When SrAuSeF (space group P4/nmm) is calculated with LDA, the theoretical Eg (direct) is 0.274 eV.
When Ca4MgCdP2As2 (space group Cm) (-0.5% biaxial strain in the (001) plane) is calculated with r2SCANh, the theoretical Eg (direct) is 2.273 eV.
We ran HSE06+D3 on C7H8S (space group P21) (at 4 GPa) and found that its theoretical Eg (direct) is 4.497 eV.
We ran GW (G0W0 from r2SCAN) on BaSr3O4 (space group Pm-3m) and found that its theoretical Eg (direct) is 4.214 eV.
When Sn3SiO8 (space group I-42m) (on the lattice of Zr3SiO8) is calculated with HSE06, the theoretical Eg (direct) is 3.003 eV and the directional harmonic mean hole mass ⟨1/mh*⟩⁻¹ is 1.098 mₑ.
When stannite Cu2HgSiTe4 (space group I-42m) (+2% uniaxial deformation along [100], cell otherwise fixed) is calculated with HSE06, the theoretical Eg (direct) is 0.759 eV, the E(ε) − E(0) is 2.334 meV per atom and the uniaxial stress (+ tensile, − compressive) is 1.419 GPa.
We ran DD-r2SCANH on C16H22O8 (space group P-1) (P = 2 GPa) and found that its theoretical Eg (direct) is 5.427 eV.
When SnC2O4 (space group C2/c) is calculated with B1WC, the theoretical Eg (direct) is 3.747 eV.
We ran LDA on C7H8Se (space group P21) and found that its theoretical Eg (direct) is 3.094 eV.
When WSSe (alloy, P63/mmc) is measured, the optical gap is 1.77 eV (1 layer, micro-photoluminescence peak). We ran HSEsol on 2H-WSSe and found that its theoretical Eg (direct) is 2.136 eV.
When PbCdS2 (space group P3m1) (at 1 GPa) is calculated with GGA-PBEsol, the theoretical Eg (direct) is 1.778 eV.
Experimentally, HfS3 (monoclinic ZrSe3-type, P21/m) has a smallest direct gap of 2.3 eV (nanostructure, UV-vis-NIR absorption). When hafnium trisulfide (space group P21/m) (-0.5% axial strain in the [010] direction) is calculated with GLLB-SC, the theoretical Eg (direct) is 2.033 eV.
We ran evGW0@r2SCAN on a sheet of Mo2S3Te and found that its theoretical Eg (direct) is 2.386 eV.
When ZrTiSe4 (space group P2/m) is calculated with HSE06+D3(BJ) (remark: doubtful: the gap is so narrow that the bands may be crossed or inverted), the theoretical Eg (direct) is 0.372 eV.
We ran HSE06+D3(BJ) on Cu4HfZrSe6 (space group Pm) (+1.6% uniaxial deformation along [010], cell otherwise fixed) and found that its theoretical Eg (direct) is 1.275 eV.
When Sr2Ca4SeTe5 (space group C2/m) (+2% axial strain in the [010] direction) is calculated with GLLB-SC, the theoretical Eg (direct) is 3.691 eV.
We ran DD-PBE0 on LiCaCl3 (space group Cmc21) (shear strain of +2.25% between the [001] and [010] directions) and found that its theoretical Eg (direct) is 8.266 eV.
We ran DSH on cinnabar-type mercuric oxide and found that its theoretical Eg (direct) is 3.401 eV.
When C12H6N2O2S (space group P21/c) (P = 4 GPa) is calculated with r2SCAN+D3(BJ), the theoretical Eg (direct) is 2.208 eV.
When B6As5Sb (space group Pm) ((100)-plane biaxial strain: -3%) is calculated with PBEsol+D3(BJ), the theoretical Eg (direct) is 0.921 eV.
In the lab, Si0.2Ge0.8 (hexagonal (lonsdaleite, 2H) random alloy, P63/mmc) shows a band gap of 0.57 eV (nanostructure, 4 K, photoluminescence). When SiGe4 (space group R-3m) (P = 1.5 GPa) is calculated with HSE06, the theoretical Eg (direct) is 1.089 eV.
When PbH3BrClF (space group Pnma) is calculated with HISS, the theoretical Eg (direct) is 4.730 eV and the directional harmonic mean hole mass ⟨1/mh*⟩⁻¹ is 2.292 mₑ.
When silver metasilicate (space group P212121) (-0.8% axial strain in the [010] direction) is calculated with HSE06, the theoretical Eg (direct) is 2.011 eV.
We ran AM05 on stillwellite-type barium borophosphate and found that its theoretical Eg (direct) is 5.799 eV.
When Pb4H6Cl10Si4 (space group P-1) (P = 1.5 GPa) is calculated with HSE06+D3, the theoretical Eg (direct) is 2.951 eV.
In the lab, Xe (solid, Fm-3m) shows a band gap of 9.3 eV (55 K). When Xe (space group P63/mmc) is calculated with HSE06+D3, the theoretical Eg (direct) is 7.382 eV and the directional harmonic mean hole mass ⟨1/mh*⟩⁻¹ is 2.220 mₑ.
When Ca3SeTe2 (space group P-3m1) is calculated with M06-SX, the theoretical Eg (direct) is 3.512 eV and the directional harmonic mean hole mass ⟨1/mh*⟩⁻¹ is 0.367 mₑ.
When Rb3TaSe3Te (space group Cmc21) is calculated with HSE06, the theoretical Eg (direct) is 2.711 eV.
We ran mBJ on perovskite SrBiO3 ((010)-plane biaxial strain: -1.5%) and found that its theoretical Eg (direct) is 1.548 eV.
When yttrium(III) selenide (space group P-3m1) (shear strain of +2.25% between the [1-100] and [0001] directions) is calculated with QSGW, the theoretical Eg (direct) is 2.589 eV and the median of the optical transition energies is 5.579 eV.
We ran HSE06+D3(BJ) on C28H16N2 (space group C2/c) (P = 4.5 GPa) (remark: doubtful: the cell isn't fully relaxed) and found that its theoretical Eg (direct) is 2.068 eV.
When germanium carbide (space group P63/mmc) (-3.6% axial strain in the [0001] direction) is calculated with evGW0@r2SCAN, the theoretical Eg (direct) is 0.721 eV.